Computed values

MACE-MPA-0+D3(BJ) (machine-learned potential) run on ZnCdMgS3 (No. 1) finished: bulk modulus = 66 GPa
PET-OMat-S (machine-learned potential) run on CuCo2Ti3 (No. 123) (remark: without LO-TO splitting) finished: top optical phonon = 278 cm⁻¹
vdW-DF3-opt1 run on InV2 (No. 139) (remark: without LO-TO splitting) finished: top optical phonon = 296 cm⁻¹
optB88-vdW run on Cd2AsI (No. 122), at 2 GPa (remark: without LO-TO splitting) finished: top optical phonon = 256 cm⁻¹
PBEsol+U run on wolframite-type MoNiO4, -1% biaxial strain in the (001) plane (remark: not the ground state) finished: largest spin moment on one atom = 1.686 μB [expt.: unstrained MoNiO4 (C2/m): ordered moment 1.62 μB (for Ni, 1.5 K, neutron powder diffraction)]
hybrid DFT (HSE06) run on SiTe2 (No. 122), +0.8% uniaxial strain along [001] finished: theoretical band gap = 1.75 eV
DFT (r2SCAN) run on GaIn2ScN4 (No. 12), +3% biaxial strain in the (010) plane finished: theoretical band gap = 0.97 eV
DFT (r2SCAN) run on ZnRhMg (No. 74), on the lattice of MgAgZn finished: electron-phonon coupling constant λ = 0.480, electrons' mean free path at 300 K = 5.069 nm
HISS+SOC run on Pb2CdI6 (P-31m), at 3 GPa finished: theoretical smallest direct gap = 2.396 eV
DFT (r2SCAN) run on MoNi (Pmma) finished: lowest optical phonon at the zone centre (negative if imaginary) = 58.45 cm⁻¹
DFT (PBEsol) run on PtB (No. 62), on the lattice of NiB finished: density of states within about 0.2 eV of the Fermi level = 0.242 states/eV per atom
PET-OMAD-S (machine-learned potential) run on BaSnTe2 (P4/mmm) (remark: doubtful: the cell and its end members may not have kept one structure) finished: energy of mixing from SnTe and BaTe in the Fm-3m structure = 81.25 meV/atom
DFT (r2SCAN) run on In3AlN3P (P3m1) finished: energy of formation = -0.26 eV per atom
DFT (PBEsol) run on Mo3W4 (No. 166) finished: elastic constant C33 = 486.2 GPa, elastic constant C44 = 157.6 GPa, Poisson's ratio (Hill average) = 0.293, longitudinal speed of sound in a polycrystal = 5.663 km/s, transverse speed of sound in a polycrystal = 3.063 km/s, elastic Debye temperature = 407.9 K
hybrid DFT (HSE06) run on Sn2AcKSe4 (No. 139) finished: energy of formation = -1.15 eV per atom
rVV10 run on ZnMnSe2 (No. 115) finished: energy of formation = -0.41 eV per atom
DFT (r2SCAN) run on GaAlPN (Pmm2) finished: density = 3.889 g/cm³, mean distance to the nearest neighbour = 2.066 Å, lattice constant a = 3.487 Å, lattice constant b = 3.536 Å, lattice constant c = 4.906 Å, mean distance from the N site to its 4 nearest neighbours = 2.016 Å
DFT (PBEsol) run on L12 Pd3Sn (Pm-3m), +1.5% biaxial strain in the (111) plane (remark: without LO-TO splitting) finished: top optical phonon = 202 cm⁻¹
DFT (PBEsol) run on GaCuPdCa (No. 160) finished: resistivity times mean free path, ρλ (mean over directions) = 10.37 10⁻¹⁶ Ω m², resistivity times mean free path, ρλ (in the basal plane) = 8.112 10⁻¹⁶ Ω m², resistivity times mean free path, ρλ (along c) = 23.32 10⁻¹⁶ Ω m², Poisson's ratio (Hill average) = 0.299, longitudinal speed of sound in a polycrystal = 4.059 km/s, transverse speed of sound in a polycrystal = 2.174 km/s
r2SCAN+rVV10 run on SnCl2 (C2/m), +1.2% biaxial strain in the (100) plane finished: longest distance from Cl to its first shell of neighbours = 2.910 Å, strain normal to the (100) plane = -2.112 %
DFT (PBEsol) run on Ba4Pt4ZnCd3 (Imm2) finished: energy of formation = -0.55 eV per atom
DFT (r2SCAN) run on HfAl2PbSe6 (No. 148) finished: density = 5.679 g/cm³, mean distance to the nearest neighbour = 2.618 Å, lattice constant a = 6.506 Å, lattice constant c = 21.86 Å, mean distance from Al to its 3 nearest neighbours = 2.558 Å
DFT (LDA) run on Ba3Se2Te (P-3m1) finished: volume = 36.3 Å³ per atom
B3LYP run on W3MoS5Se3 (P3m1), +1.6% uniaxial strain along [11-20], other dimensions held finished: theoretical smallest direct gap = 1.787 eV